Calculations on Hf2FeIr2CoGa2 in P-4m2 with HSE06 yield a lowest q = 0 optical phonon frequency ν_opt (minus sign if imaginary) of 112.8 cm-1. Calculations on Mo4VSTe9 in Cm with r²SCAN+rVV10 yield a heat of formation of -0.35 eV per atom. Calculations on KGaSnS4 in I-4 with PBEsol+D3(BJ) (remark: without LO-TO splitting) yield an ω_max(Γ) of 364 cm-1. With LAK, we obtain for γ-GeTe in Pnma (at 2 GPa) a DOS near EF (about ±0.4 eV) of 0.183 states/eV per atom. With r2SCAN, we obtain for Ti3PtB4 in Pmmm a heat of formation of -1.05 eV per atom. With rVV10, we obtain for C5H8Cl8Ta2O5 in P21/c a lowest q = 0 optical phonon frequency ν_opt (minus sign if imaginary) of 19.83 cm-1. Calculations on LaMnRuP2 in F222 with MACE-MPA-0 (machine-learned potential) yield an atomic volume of 16.6 Å^3/atom. With HSE06, we obtain for YTaIr2Sb2 in Pmn21 a heat of formation of -1.00 eV per atom. Calculations on ZrNbZn6 in Cmmm (P4/mmm order) with HISS yield a DOS near EF (about ±0.4 eV) of 0.380 states/eV per atom. With MACE-MPA-0 (machine-learned potential), we obtain for Zr8Rh2FeNi in P4212 (-2.25% equibiaxial strain in (001), other strain components zero) a total energy per atom referenced to zero strain of 19.71 meV atom⁻¹ and a mean in-plane stress (negative in compression) of -7.635 GPa. With r2SCAN, we obtain for Si6CSn4Ge in P1 (at p = 4 GPa) a lattice parameter along the a axis of 5.545 angstrom, a cell length b of 6.785 angstrom, a cell length c of 7.897 angstrom, a crystal density of 4.696 g/cc, an average nearest-neighbor distance of 2.247 angstrom and a min. Si–1NN distance of 1.938 angstrom. Calculations on Ni3O8 in R-3 with r2SCAN yield a net spin moment of 0.36 μB per atom. With PET-OMat-S (machine-learned potential), we obtain for VCo2Ga in P4/mmm (P4/mmm site ordering, fraction of unlike pairs = 33%) an atomic volume of 12.1 Å^3/atom. Experiment gives VCo2Ga (Fm-3m) a volume of 12.08 Å³/atom (diffraction). With r2SCAN, we obtain for VPdAu in Pmmm (-1% uniaxial strain along [001]) a lattice parameter along the a axis of 2.810 angstrom, a cell length b of 3.857 angstrom, a cell length c of 8.262 angstrom, a crystal density of 13.14 g/cc, an average nearest-neighbor distance of 2.718 angstrom and a min. Pd–1NN distance of 2.664 angstrom. With PET-OMat-S (machine-learned potential), we obtain for Ru2Ni2Cu2AlGa in P4mm an atomic volume of 12.5 Å^3/atom. With HSE06, we obtain for Sr2InBi5 in I4/mmm (initially I4/mmm) an atomic volume of 31.5 Å^3/atom.